According to DFT-PBEsol, ThCr2Si2-type SmCo2P2 (under uniaxial strain of -1.6% in the [001] direction) has a magnetic moment of 1.35 μB per atom.
According to DFT-PBEsol, Ni2Cu4Al (space group R3m) (-1.6% biaxial strain in the (0001) plane) has a magnetic moment of 0.04 μB per atom.
Experiment gives Co (phase not stated) a saturation moment per atom of 1.72 μB (at absolute zero). According to DFT (LDA), dhcp cobalt metal (space group P6$_{3}$/mmc) (spins ferromagnetic) has a magnetic moment of 1.55 μB per atom.
At the DFT-PBEsol level, BaSrCrSnO6 (space group F-43m) (+3% biaxial strain in the (001) plane) shows a magnetic moment of 0.20 μB per atom.
Experimentally, MnRhCoGe (LiMgPdSn-type (Y-type) cubic Heusler, F-43m) has a saturation moment per atom of 1.225 μB (5 K, vibrating sample magnetometry up to 50 kOe). At the DFT (LDA) level, MnRhCoGe (space group F-43m) (+1% uniaxial strain along [111]) shows a magnetic moment of 1.25 μB per atom.
At the DFT-HSE06 level, GdPd$_{2}$Si$_{2}$ (space group I4/mmm) (-4.5% uniaxial strain along [001]) shows a magnetic moment of 1.42 μB per atom.
According to rMS-RPBEl, Cr5Rh (space group P4/mmm) (remark: doubtful) has a magnetic moment of 0.50 μB per atom.
According to DFT-PBEsol, Ru$_{3}$Ag$_{2}$Co$_{7}$ (space group P3m1) has a magnetic moment of 0.82 μB per atom.
According to DFT-PBEsol, Co5Al4 (space group I4/mmm) has a magnetic moment of 0.29 μB per atom.
At the DFT-PBEsol level, Mn$_{3}$NbZn$_{8}$ (space group P3m1) (at 10 GPa) shows a magnetic moment of 0.55 μB per atom.
At the vdW-DF-C09 level, IrCo$_{5}$ (space group P$\bar{6}$2m) (+2.4% shear strain between [1-100] and [0001]) shows a magnetic moment of 1.26 μB per atom.
According to BEEF-vdW, Sc2CrNi9 (space group P4/mmm) (+1% uniaxial strain along [001]) has a magnetic moment of 0.09 μB per atom.
At the DFT-HSE06 level, Mn$_{2}$Fe$_{3}$Pt$_{2}$Ni (space group Pmm2) (at 6 GPa) (remark: not the ground state; doubtful: it relaxed to a cell whose proportions differ from the given one's by over 8%) shows a magnetic moment of 2.47 μB per atom.
According to DFT-HSE06, Ir$_{2}$CoPt (space group P4mm) (spins up-up-down-down) has a magnetic moment of 0.00 μB per atom.
At the DFT-PBEsol level, MnFe$_{3}$ (space group P2/m) shows a magnetic moment of 1.76 μB per atom.
At the r2SCAN+rVV10 level, Hf5MoCo4 (space group P4/mmm) shows a magnetic moment of 0.33 μB per atom.
At the DFT-HSE06 level, BaMoSe$_{3}$ (space group P6$_{3}$/mmc) shows a magnetic moment of 0.30 μB per atom.
At the WC level, VCrPt$_{6}$ (space group P4/mmm) (+1.5% biaxial strain in the (001) plane) shows a magnetic moment of 0.50 μB per atom.
According to PBEsol+SOC, MoNbSeTe3 (space group P3m1) has a magnetic moment of 0.04 μB per atom.
According to WC, PuAl$_{3}$ (space group Pm$\bar{3}$m) (+3% biaxial strain in the (001) plane) has a magnetic moment of 0.00 μB per atom.
According to DFT-r2SCAN, LiFe$_{2}$B$_{2}$ (space group I4/mmm) has a magnetic moment of 0.00 μB per atom.
At the DFT-r2SCAN level, CsErCdTe3 (space group Cmcm) (-0.75% uniaxial strain along [001]) shows a magnetic moment of 0.50 μB per atom.
At the DFT-PBEsol level, trimanganese dinitride (space group I4/mmm) (+2% biaxial strain in the (001) plane) (remark: not the ground state) shows a magnetic moment of 1.32 μB per atom.
According to PBEsol+SOC, Np2Ni2In (space group P4/mbm) (remark: not the ground state) has a magnetic moment of 1.22 μB per atom.
At the DFT-PBEsol level, La2NdAg (space group I4/mmm) shows a magnetic moment of 1.04 μB per atom.
At the DFT-r2SCAN level, CrRuIr$_{2}$ (space group P4/mmm) (remark: doubtful) shows a magnetic moment of 0.23 μB per atom.
At the WC level, TiFe$_{4}$Ir (space group F$\bar{4}$3m) (spins parallel) shows a magnetic moment of 1.07 μB per atom.
At the SOGGA level, CrIrCoSn (space group F-43m) shows a magnetic moment of 1.00 μB per atom.
At the DFT-PBEsol level, NbCo4Pt (space group F-43m) (+1.5% biaxial strain in the (001) plane) shows a magnetic moment of 0.79 μB per atom.
According to vdW-DF, Mg$_{3}$HfCo$_{8}$ (space group P3m1) has a magnetic moment of 0.69 μB per atom.
According to HISS, Ru$_{4}$CoAu$_{4}$ (space group I4/mmm) (-3.6% biaxial strain in the (100) plane) (remark: doubtful: this method may have relaxed the cell to another structure than the given one) has a magnetic moment of 1.23 μB per atom.
At the DFT-r2SCAN level, TiCoPtZn (space group F$\bar{4}$3m) (on the lattice of TiCoNiZn) shows a magnetic moment of 0.25 μB per atom.